Computed values

| Crystal | Symmetry | System | experiment | Functional | Remark | Result |
|---|---|---|---|---|---|---|
| spinel zinc chromite | - | -1.2% biaxial strain in the (001) plane | - | DFT (PBEsol) | not the ground state | lowest ω_opt(Γ) (< 0 if imaginary) 174.4 1/cm |
| trigonal InGaAlSb3 | P3m1 | - | - | DFT (PBEsol) | doubtful | elastic stiffness constant C13 26.65 GPa; elastic stiffness constant C33 94.52 GPa; elastic stiffness constant C44 22.54 GPa |
| rhombohedral ScIn2GaO6 | R3 | -3% biaxial strain in the (10-10) plane | - | DFT (PBEsol) | - | mean in-plane stress σ_∥ (positive = tensile) -8.011 GPa |
| Zn4SnSeTe4 | P4mm | - | - | DFT (PBE) | - | near-Fermi-level density of states (DOS, window half-width ≈ 0.2 eV) 0.333 states/eV per atom |
| InGaP2 | P-4m2 | on the lattice of InGaAs2 | - | PET-OMAD-S (machine-learned potential) | - | lowest ω_opt(Γ) (< 0 if imaginary) 81.17 1/cm |
| CLYC (cesium lithium yttrium chloride) | - | - | band gap = 7.5 eV (estimate from optical spectroscopy) | HSE06@PBE | - | calculated band-gap energy 6.56 eV |
| HfZrS2Se2 | P3m1 | +1.2% biaxial strain in the (0001) plane | - | DFT-LDA | - | m_h* (harmonic average over directions) 0.466 m0; strain energy 3.208 meV per atom; mean in-plane stress σ_∥ (positive = tensile) 1.881 GPa |
| orthorhombic In2BSb3 | Imm2 | - | - | DFT (r2SCAN) | - | d_max from B to its first coordination shell 2.460 angstrom |
| tetragonal HfSn3Se8 | I-42m | - | - | DFT (PBE) | - | near-Fermi-level density of states (DOS, window half-width ≈ 0.4 eV) 0.277 states/eV per atom |
| orthorhombic Cs2HgTe2 | Pbam | - | - | DFT (PBEsol) | - | effective mass of electrons 0.35 m0 |
| rhombohedral Cd2SSe | R-3m | - | - | revTPSS | doubtful | near-Fermi-level density of states (DOS, window half-width ≈ 0.2 eV) 0.055 states/eV per atom |
| BaPbO2S | P4/mmm | - | - | MACE-MPA-0 (machine-learned potential) | - | B_0 49 GPa |
| moissanite-6H (silicon carbide) | - | +3.6% shear strain between [11-20] and [0001] | unstrained SiC (6H, P63mc): electron mass = 0.69 m_e | DFT (PBE) | - | effective mass of electrons 0.50 m0 |
| orthorhombic PbCdSSe | Pmm2 | - | - | PET-MAD-S 1.6 (machine-learned potential) | - | atomic volume 26.6 Å3/atom |
| MoRu | P-6m2 | +0.8% biaxial strain in the (0001) plane | - | TPSS | - | near-Fermi-level density of states (DOS, window half-width ≈ 0.2 eV) 0.932 states/eV per atom; mean magnitude of the group velocity on the Fermi surface 4.913 10⁵ m/s |
| ZrSi2O6 | C222 | +2.4% biaxial strain in the (001) plane | - | DFT (PBE) | doubtful | m_h* (harmonic average over directions) 2.054 m0 |
| orthorhombic Ga3PAs2 | Imm2 | on the lattice of In3PAs2 | - | MACE-MPA-0 (machine-learned potential) | - | Voigt–Reuss–Hill shear modulus 27.12 GPa; VRH-averaged elastic modulus E 54.57 GPa; VRH Poisson's ratio 0.006; isotropic aggregate V_P 3.798 km/s; shear sound speed (polycrystalline) 2.677 km/s; θ_D^el 283.0 K |
| K3NaS2O8 | P-3m1 | +1.2% biaxial strain in the (10-10) plane | - | rSCAN | - | effective mass of electrons 0.51 m0 |
| orthorhombic MgSn2ZnO4 | Pmmm | - | - | DFT (PBEsol) | - | near-Fermi-level density of states (DOS, window half-width ≈ 0.2 eV) 0.268 states/eV per atom |
| trigonal Hf4ZrTa5Si6 | P3 | - | - | PET-OMat-S (machine-learned potential) | without LO-TO splitting | highest phonon wavenumber at q = 0 (without LO–TO splitting) 403 1/cm |
| rhombohedral InGaTe3 | R32 | - | - | DFT (PBE) | - | atomic volume 31.0 Å3/atom |
| orthorhombic TaNbO5 | Amm2 | - | - | hybrid DFT (HSE06) | doubtful: the cells may differ in a second way, such as a distortion that only some of them made, so their differences needn't come from the stated change | calculated band-gap energy 2.99 eV |
| rhombohedral ScInO3 | R3c | on the lattice of InGaO3 | - | DFT (PBE) | - | average nearest-neighbour interatomic distance 2.033 angstrom; average nearest-neighbor distance at the 6-coordinate Sc site 2.085 angstrom |
| hexagonal cesium bromide | P63/mmc | - | CsBr (Pm-3m): band gap = 7.3 eV | GW (G0W0 from LDA) | - | calculated band-gap energy 6.61 eV |
| monoclinic Ti2TaCo3 | Cm | -2.4% uniaxial strain along [001] | - | DFT (PBEsol) | - | near-Fermi-level density of states (DOS, window half-width ≈ 0.4 eV) 0.993 states/eV per atom; strain energy 2.374 meV per atom; applied uniaxial stress (σ > 0 for tension) -2.300 GPa |
| monoclinic CoPt3GeSi3 | Pm | +1.5% uniaxial strain along [100], other dimensions held | - | PET-OMat-S (machine-learned potential) | - | strain energy 2.623 meV per atom; applied uniaxial stress (σ > 0 for tension) 3.722 GPa |
| cubic strontium stannate | - | - | SrSnO3 (Pnma): band gap = 4.0 eV (approximate value) | HSE06@PBE | - | calculated band-gap energy 3.14 eV |
| rhombohedral InGaPAs | R3m | +0.75% biaxial strain in the (0001) plane | - | GFN1-xTB (tight binding) | - | lowest ω_opt(Γ) (< 0 if imaginary) 36.76 1/cm |
| tetragonal MnFePt3Ni3 | P-4m2 | +3% biaxial strain in the (001) plane | - | MACE-MPA-0 (machine-learned potential) | - | atomic volume 13.7 Å3/atom |
| monoclinic zirconium(IV) chloride | P2/c | at 3 GPa | ZrCl4 (P2/c): a = 6.361, b = 7.407, c = 6.256 Å (X-ray diffraction, on the paper's own axes); ZrCl4 (monoclinic, P2/c) at ambient pressure: density = 2.8 g/cm³ | r2SCAN+D3(BJ) | - | lattice parameter a 6.014 angstrom; unit-cell edge length b 6.968 angstrom; c-axis lattice parameter 6.033 angstrom; calculated density 3.245 g/cm^3; average nearest-neighbour interatomic distance 2.378 angstrom; smallest first-neighbour distance of zirconium 2.310 angstrom |
| hexagonal CaCuP | P63/mmc | - | - | DFT (r2SCAN) | doubtful | near-Fermi-level density of states (DOS, window half-width ≈ 0.2 eV) 0.046 states/eV per atom |
| trigonal BeZn3S4 | P3m1 | -2% biaxial strain in the (11-20) plane | - | DFT (r2SCAN) | - | lattice parameter a 3.675 angstrom; c-axis lattice parameter 12.01 angstrom; calculated density 3.870 g/cm^3; average nearest-neighbour interatomic distance 2.223 angstrom; smallest first-neighbour distance of beryllium 2.079 angstrom; d_max from Be to its first coordination shell 2.242 angstrom |